DFT results

LaGa₂ [P6/mmm] was studied in DFT-PBE, where its formation energy equals -0.70 eV per atom. In experiments on it, the formation enthalpy is -207.6 kJ/mol, or -0.7172 eV/atom (298 K, direct synthesis calorimetry).